Calculated properties

In2Ba3O6 (101) surface (#139), t_film = 4.1 Å
functional: rev-vdW-DF2
remark: doubtful: it includes the strain energy of another functional's geometry
surface energy per unit area: 0.81 J m⁻²

delafossite copper indium oxide (11-20) surface (#166), t_film = 8.3 Å
functional: revPBE
remark: doubtful: it includes the strain energy of another functional's geometry
surface energy per unit area: 0.84 J m⁻²

InGaS3 (R3c), (11-20) surface, 12.7 Å film
functional: HSE06@PBE
theoretical Eg: 2.41 eV
observed: bulk InGaS3 (P61): band gap 2.73 eV (imaging spectroscopic ellipsometry)

ZrLi2SiO5 (#129)
functional: rigid-ion Morse (force field)
V/N: 10.9 Å3/atom

CoSi2 (P4/mmm)
functional: GGA-PBEsol
magnetic moment per atom: 0.03 Bohr magnetons per atom

AgAl (P-6m2), (11-20) surface, 7.3 Å film
functional: GGA-PBE
work function Φ: 4.22 eV

SrTiGeO5 (P21/c), Ga substituting for Ge, 1 in 4
functional: HSE06
theoretical largest gap near EF: 3.445 eV
theoretical HOMO-LUMO gap: 0.533 eV
net spin magnetic moment per cell: 1 Bohr magnetons
largest local spin magnetic moment μ_spin: 0.560 Bohr magnetons

MoWVSi6 (100) surface (#42), t_film = 4.5 Å
functional: GGA-PBEsol
work function Φ: 4.54 eV

hexagonal FeSe (P63/mmc), (11-20) surface, 5.7 Å film
functional: GGA-PBE
magnetic moment per atom: 0.92 Bohr magnetons per atom

TiMg2GeO6 (#146), Au_{Mg} (site 1 of 2), 1 out of 8
functional: GGA-PBEsol
a: 5.038 Å
lattice constant c: 13.93 Å
mean distance between the dopant and its 6 nearest neighbours: 2.257 Å
relative variation of the volume per atom: 2.462 %

AgBaAs (11-20) surface (#194), t_film = 4.6 Å
functional: r²SCAN
ionization energy: 3.44 eV

Ag3Ir3Mo2W4 (#6), neutral V_{Mo} (next to 4 Ag, 4 Ir, 1 Mo and 3 W), 24-site supercell
functional: r²SCAN
density of states N(E) averaged over approximately EF ± 0.4 eV: 0.635 states/eV per atom